Computed values

[r2SCAN+rVV10] Ta3Te2 (C2/m): volume = 24.1 Å³/atom
[HSE06 hybrid DFT] YbBe11Se12 (P31m): volume = 18.9 Å³/atom
[r2SCAN meta-GGA] Ba2ZnS3 (Pnma): volume = 26.9 Å³/atom; vs experimental value: volume = 26.74 Å³/atom (diffraction)
[r2SCAN+rVV10] Sc4GeTe3 (Cmmm): volume = 24.2 Å³/atom
[r2SCAN+rVV10] Cu6Te3S (P222): volume = 18.4 Å³/atom
[r2SCAN meta-GGA] Ca4ZnO5 (I4/m): volume = 12.9 Å³/atom
[r2SCAN meta-GGA] Si3O3N2 (Ima2): volume = 12.1 Å³/atom
[r2SCAN meta-GGA] Hf2NbC2N (Immm): volume = 11.8 Å³/atom
[r2SCAN meta-GGA] Hf5Pt2In4 (Pnma): volume = 20.4 Å³/atom
[r2SCAN+rVV10] indium monoselenide (C2/m): volume = 29.2 Å³/atom
[r2SCAN meta-GGA] Li4HfTiO6 (C2/c): volume = 9.5 Å³/atom
[r2SCAN+rVV10] Ba2Ge3Si (P-3m1): volume = 26.9 Å³/atom
[r2SCAN+U] copper(I) vanadate (Pmn21): volume = 11.1 Å³/atom
[HSE06 hybrid DFT] wurtzite-kesterite Ag2ZnSiS4: volume = 21.2 Å³/atom
[r2SCAN meta-GGA] KTa9Nb4Bi2 (P4/nmm): volume = 23.0 Å³/atom
[r2SCAN+rVV10] gamma-bismuth triborate: volume = 9.4 Å³/atom; vs experimental value: BiB3O6 (C2): volume = 11.13 Å³/atom (diffraction)
[r2SCAN meta-GGA] TiAs (P63/mmc): volume = 17.3 Å³/atom
[r2SCAN+rVV10] Si2Te2SeS (C2): volume = 29.0 Å³/atom
[r2SCAN meta-GGA] Ta18W12TlIn5 (Pmm2): volume = 18.7 Å³/atom
[r2SCAN meta-GGA] RbTaSb2 (C2/c): volume = 36.2 Å³/atom
[r2SCAN meta-GGA] bismuth sulfide (R-3m): volume = 27.3 Å³/atom; vs experimental value: Bi2S3 (Pnma): volume = 24.91 Å³/atom (diffraction)
[r2SCAN+rVV10] NaSnP (R-3m): volume = 25.0 Å³/atom
[r2SCAN meta-GGA] Ba3CaCu5Ag (P21/m): volume = 26.8 Å³/atom
[r2SCAN meta-GGA] BaS (P63/mmc): volume = 33.1 Å³/atom; vs experimental value: BaS (Fm-3m): volume = 32.58 Å³/atom (diffraction)
[r2SCAN meta-GGA] Sr6PbGeO2 (Fm-3m): volume = 26.6 Å³/atom
[r2SCAN+rVV10] SrSb3S3Br5 (P1): volume = 28.3 Å³/atom
[r2SCAN+U] Lu2Ni2O7 (C2/m): volume = 13.7 Å³/atom
[r2SCAN meta-GGA] monoclinic gallium(III) sulfide (Cc): volume = 22.0 Å³/atom; vs experimental value: volume = 21.34 Å³/atom (294 K, diffraction)
[r2SCAN meta-GGA] Cu3Sn (P4/nmm): volume = 15.6 Å³/atom; vs experimental value: Cu3Sn (Cmcm): volume = 14.29 Å³/atom (293 K, diffraction)
[r2SCAN+rVV10] PbTiO4 (Pca21): volume = 11.7 Å³/atom
[r2SCAN+rVV10] Hg5Se4S (R3m): volume = 28.3 Å³/atom
[r2SCAN meta-GGA] Zn2Ti3O8 (P4332): volume = 11.3 Å³/atom